Simulation summary

SnGdMg (Pnma) by PBE+U => lattice constant a 7.623 Å, lattice constant b 4.558 Å, lattice constant c 9.018 Å
NiSrO₂ (Cmcm), FM by PBEsol => lattice constant a 3.661 Å, lattice constant b 16.12 Å, lattice constant c 3.707 Å, density 5.415 g/cm³, mean distance to the nearest neighbour 2.016 Å [experiment: NiSrO2 (Cmcm): a = 3.581, b = 16.362, c = 3.915 Å (diffraction, on the paper's own axes)]
Cu4O3 (I41/amd) by PBE => lattice constant a 5.942 Å, lattice constant c 9.856 Å, density 5.768 g/cm³, mean distance to the nearest neighbour 1.884 Å, shortest distance from Cu to its first shell of neighbours 1.849 Å, longest distance from Cu to its first shell of neighbours 2.016 Å [experiment: a = 5.837, c = 9.932 Å (paramelaconite), density = 6.04 g/cm³ (paramelaconite, tetragonal)]
ZrHfN (Pm), ε_biax = +1.5% in the (001) plane by r2SCAN => lattice constant a 5.555 Å, lattice constant b 3.310 Å, lattice constant c 10.41 Å, density 9.850 g/cm³, mean distance to the nearest neighbour 2.255 Å, shortest distance from Hf to its first shell of neighbours 2.236 Å
PtSSe, sheet by PBEsol => lattice constant a 3.612 Å, lattice constant b 6.263 Å, mean distance to the nearest neighbour 2.414 Å, height between the outermost atoms 2.611 Å
ordered Mo₀.₇₅W₀.₂₅Te₂ (Imm2) by r2SCAN+rVV10 => lattice constant a 3.546 Å, lattice constant b 28.42 Å, lattice constant c 6.143 Å, density 8.006 g/cm³, mean distance to the nearest neighbour 2.724 Å
PdPt₃Ge₂Si₂ (Pm), ε_[001] = +1.6%, uniaxial by r2SCAN => lattice constant a 5.675 Å, lattice constant b 3.602 Å, lattice constant c 6.188 Å, density 11.72 g/cm³, mean distance to the nearest neighbour 2.437 Å, shortest distance from Ge to its first shell of neighbours 2.487 Å
WS₂ (P6₃/mmc), ε_biax = +3% in the (0001) plane by PBE+D3(BJ) => lattice constant a 3.249 Å, lattice constant c 12.03 Å, density 7.490 g/cm³, mean distance to the nearest neighbour 2.428 Å, shortest distance from S to its first shell of neighbours 2.428 Å, longest distance from S to its first shell of neighbours 2.428 Å [experiment: unstrained WS2 (C7, P63/mmc): a = 3.16, c = 12.3 Å, density = 7.5 g/cm³]
ZnAl2S4, sheet by PBEsol => lattice constant a 3.627 Å, mean distance to the nearest neighbour 2.267 Å, height between the outermost atoms 9.007 Å
DyTaO4 (P2/c), -1% uniaxial strain along [010] by PBEsol (remark: not the ground state) => lattice constant a 5.133 Å, lattice constant b 5.380 Å, lattice constant c 5.314 Å, density 9.292 g/cm³, mean distance to the nearest neighbour 1.982 Å, shortest distance from Ta to its first shell of neighbours 1.878 Å [experiment: DyTaO4 (P2/c): a = 5.14 Å (on the paper's own axes)]
alpha-Ti by PBE => lattice constant a 2.934 Å, lattice constant c 4.641 Å, density 4.595 g/cm³, mean distance to the nearest neighbour 2.873 Å [experiment: a = 2.95, c = 4.683 Å (293 K), density = 4.51 g/cm³ (α, hexagonal close-packed, 298 K)]
BiSbTe₃, 2D form by LDA => lattice constant a 4.260 Å, lattice constant b 7.400 Å, mean distance to the nearest neighbour 3.008 Å, height between the outermost atoms 7.438 Å